Calculated properties

LiSbSi<sub>2</sub>O<sub>6</sub> (space group C2/c)
functional: r2SCAN+rVV10
atomic volume: 11 Å3/atom

K<sub>2</sub>AgNbS<sub>4</sub> (space group Fddd)
functional: r2SCAN+rVV10
atomic volume: 27 Å3/atom
experiment: volume = 27.62 Å³/atom (diffraction)

ordered Hg<sub>0.25</sub>Zn<sub>0.75</sub>O (space group I-4m2)
functional: r2SCAN+rVV10
atomic volume: 14 Å3/atom

BaGaSi (space group P-6m2)
functional: rev-vdW-DF2
atomic volume: 26 Å3/atom

Li8HfO6 (space group R-3)
functional: HSE
atomic volume: 9 Å3/atom

Au<sub>2</sub>CdIn<sub>2</sub> (space group P6<sub>3</sub>/mmc)
functional: r²SCAN
atomic volume: 23 Å3/atom

Sc4Zr4Pt7Cu (space group P4/mmm), no spin
functional: r²SCAN
atomic volume: 18 Å3/atom

Cs<sub>2</sub>NbO<sub>2</sub>N (space group Pnma)
functional: r2SCAN+rVV10
atomic volume: 24 Å3/atom